DFT results

* rhombohedral CrCl3 (R-3), under uniaxial strain of -1.5% in the [11-20] direction: r2SCAN+rVV10 net magnetization 0.75 μB per atom [measured: unstrained CrCl3 (rhombohedral low-temperature phase, R-3): saturation moment per atom = 0.75 μB (in a saturating field, 2 K, magnetization)]
* RbVCl3 (P63/mmc): DFT (LDA) highest spin moment of any atom 2.127 Bohr magnetons [measured: ordered moment = 2.3 μB (for V, extrapolated to 0 K)]
* ordered Mo0.5W0.5 (Cmmm): SevenNet-l3i5 (machine-learned potential) V/N 16.1 Å³ per atom
* BaIn2 (P4/nmm): DFT-PBEsol unit cell dimension a 4.961 angstrom, unit-cell edge length c 8.089 angstrom, ρ 6.121 g/cm^3, mean nearest-neighbour (NN) spacing 3.223 angstrom